Benchmark for V2O3(SeO3)2 (P21/c)

### Volume
| source | value | notes |
|---|---|---|
| expt. | 13.23 Å³/atom | 293 K, diffraction |
| r²SCAN+rVV10 | 12.96 Å³/atom | calculated |
| r2SCAN | 13.41 Å³/atom | calculated |